Simulation summary

HgZnSe2 (R3m), (11-20) surface, 8.5 Å film | PBE+D3(BJ) | ionization energy 5.59 eV
PtO2 (platinum oxide) (P63mc), sheet, 2 layers | PBE+D3(BJ) | ionization energy 6.95 eV
Sb2Ge3O9 (P63/m), sheet, 1 layer | DFT-LDA | ionization energy 6.50 eV
TiGe2O6(001) slab (C2), 11.6 Å film | HSE06 hybrid DFT | ionization energy 9.54 eV
wurtzite CdS(10-10) slab, 7.2 Å film | DFT (PBEsol) | ionization energy 5.93 eV; vs experiment: CdS (P63mc): ionisation energy = 7.21 eV
Mg3SSeTe(100) slab (Imm2), 4.3 Å film | r2SCAN meta-GGA (remark: doubtful: the cells may differ in a second way, such as a distortion that only some of them made, so their differences needn't come from the stated change) | ionization energy 5.71 eV
clinopyroxene MgGeO3 (C2/c), (001) surface, 7.7 Å film | vdW-DF | ionization energy 6.36 eV
CuBiSCl2 (Cmcm), (100) surface, 4.0 Å film | DFT (PBE) | ionization energy 6.04 eV
InGaSb2 (Pmn21), (100) surface, 4.4 Å film | DFT-LDA | ionization energy 5.22 eV
gamma-GaSe (R3m), sheet, 4 layers | DFT (PBE) (remark: doubtful) | ionization energy 5.28 eV; vs experiment: GaSe (P-6m2): ionisation energy = 5.4 eV (ultraviolet photoemission in ultrahigh vacuum)
InSb (indium antimonide), (110) face, 11.5 Å film | r2SCAN+rVV10 | ionization energy 4.73 eV; vs experiment: ionisation energy = 4.77 eV (single crystal, (110) face, 300 K, p-type, 5e14 cm-3, photoelectric emission)
α-Ga2O3 (R-3c), (0001) surface, 9.0 Å film | DFT (PBEsol) | ionization energy 6.95 eV
Ca2PI(11-20) slab (R-3m), 8.6 Å film | DFT-LDA | ionization energy 4.07 eV
LaOI (P4/nmm), sheet, 2 layers | PBE+D3(BJ) | ionization energy 6.47 eV
CuInPI (R3m), (11-20) surface, 6.2 Å film | DFT-LDA | ionization energy 5.19 eV
HfZrO4 (hafnium zirconium oxide) (Pmmn), (010) face, 5.4 Å film | RPBE | ionization energy 4.73 eV
chalcopyrite CuAlSe2(110) slab (I-42d), 7.9 Å film | PBE+D3(BJ) | ionization energy 5.31 eV
AlOCl (Pmmn), sheet, 3 layers | PBE+D3(BJ) | ionization energy 7.85 eV
chalcopyrite BeSnP2(110) slab, 3.8 Å film | BLYP | ionization energy 5.16 eV
α-Sn (Fd-3m), (111) surface, 15.1 Å film, hydrogen-capped | DFT (PBE) | ionization energy 4.32 eV
CdPbSeTe(11-20) slab (P3m1), 9.2 Å film | DFT (PBE) | ionization energy 4.66 eV
Cd3HgS2Se2(010) slab (Cm), 6.5 Å film | PBE+D3 | ionization energy 5.84 eV
Zn3Si2GeN6(10-10) slab (P31m), 9.4 Å film | r2SCAN+D3(BJ) | ionization energy 5.30 eV
zincblende SiC(110) slab, 12.4 Å film, hydrogen-capped | HSE06@PBE | ionization energy 5.67 eV